Pr2Ni3Ga (R-3m) was studied in DFT-PBEsol, where its formation enthalpy equals -0.34 eV/atom.
Experiment gives ZrPd (Cm) a formation enthalpy of -122.6 kJ/mol (high-temperature mixing calorimetry at 1400 K). B33 ZrPd was studied in DFT-r2SCAN, where its formation enthalpy equals -0.68 eV/atom.
Within HSE06+D3, RuSeS (P2_13) is found to have a formation enthalpy of -0.81 eV/atom.
Nb6Sn5 (Immm) was studied in DFT-r2SCAN, where its formation enthalpy equals -0.18 eV/atom.
Within DFT-r2SCAN, Ca4AsCl5 (C2/m) is found to have a formation enthalpy of -2.43 eV/atom.
InZr3N2 (P63/mmc) was studied in DFT-r2SCAN, where its formation enthalpy equals -1.44 eV/atom.
Within DFT-HSE06, K2Zn3O4 (C2/c) is found to have a formation enthalpy of -1.45 eV/atom.
Within DFT-r2SCAN, ErMgAu (P-62m) is found to have a formation enthalpy of -0.74 eV/atom.
Within r2SCAN+rVV10, CdAl4Sb4S (R3m) is found to have a formation enthalpy of -0.36 eV/atom.
Within DFT-r2SCAN, SrLu2S4 (Pnma) is found to have a formation enthalpy of -2.40 eV/atom.
Within r2SCAN+U, NaCa4Ti4TaSi5O25 (P1) is found to have a formation enthalpy of -3.31 eV/atom.
Pt2CuSn (I4/mmm) was studied in DFT-r2SCAN, where its formation enthalpy equals -0.36 eV/atom.
Ca7Zn24GeO32 (P1) was studied in B3LYP, where its formation enthalpy equals -1.91 eV/atom.
Ag2Al2Sn2Se7 (P1) (NSP calculation) was studied in DFT-r2SCAN, where its formation enthalpy equals -0.51 eV/atom.
MgNi3P2 (C2/m) was studied in DFT-PBEsol, where its formation enthalpy equals -0.65 eV/atom.
Within DFT-r2SCAN, K5BrCl4 (R-3m) is found to have a formation enthalpy of -2.19 eV/atom.
Within DFT-r2SCAN, ZrPd8 (I4/mmm) is found to have a formation enthalpy of -0.44 eV/atom.
Within DFT-r2SCAN, Li3Y2Rh4 (P-3m1) is found to have a formation enthalpy of -0.39 eV/atom.
Within r2SCAN+rVV10, KSbSe2 (P-1) is found to have a formation enthalpy of -0.81 eV/atom.
Within HSE06+D3, wurtz-stannite Li2CdSnS4 is found to have a formation enthalpy of -1.01 eV/atom.
Y4ZnN3 (P6_3/mmc) was studied in DFT-r2SCAN, where its formation enthalpy equals -1.47 eV/atom.
Sr2ZnMoO6 (I4/m) was studied in r2SCAN+rVV10, where its formation enthalpy equals -2.66 eV/atom.
SrMg3Zn12Se16 (I-4m2) was studied in r2SCANh, where its formation enthalpy equals -1.05 eV/atom.
Within DFT-r2SCAN, half-Heusler HfNiPb is found to have a formation enthalpy of -0.40 eV/atom.